At the SevenNet-0 (machine-learned potential) level, SiMnSe$_4$ [#12] (remark: doubtful: it includes the strain energy of another functional's geometry) shows an E$_f$ of -0.32 eV atom⁻¹.
According to BEEF-vdW, RuIrO$_3$ [#221] (remark: doubtful) has a lowest ω$_{opt}$(Γ) (< 0 if imaginary) of -195.1 cm-1, a power reflection coefficient at 589 nm of 66.75 %, a 589 nm refractive index of 0.973, an extinction coefficient at 589 nm of 2.795, a 193 nm refractive index of 1.491 and an extinction coefficient at 193 nm of 1.623.
At the DFT (LDA) level, ZnCu$_2$AgSc$_4$ [#166] shows a volume per atom of 16.8 A^3/atom.
According to hybrid DFT (HSE06), Cu$_4$MnS$_5$ [#82] (-2% biaxial strain in the (001) plane) has a net spin moment of 0.10 μ_B/atom.
Experiment gives unstrained Y2Ru2O7 (cubic pyrochlore, Fd-3m) an ordered moment of 1.36 μB (for Ru, neutron powder diffraction). At the DFT (PBEsol) level, pyrochlore yttrium ruthenate (-1% biaxial strain in the (001) plane) shows a density of states N(E) averaged over approximately E$_F$ ± 0.4 eV of 0.694 states/eV per atom, a degree of spin polarisation around E$_F$ of -12.46 % and a largest single-site spin moment (m$_{max}$) of 0.273 μB.
According to TM, Pt$_3$CaB [#99] has a volume per atom of 15.5 A^3/atom.
According to HSEsol, Ga3Al5PAs7 [Pm] has a theoretical band gap of 1.84 eV.
According to DFT (PBEsol), In$_2$Ag$_2$MgSr [#164] has a lowest ω$_{opt}$(Γ) (< 0 if imaginary) of 51.84 cm-1.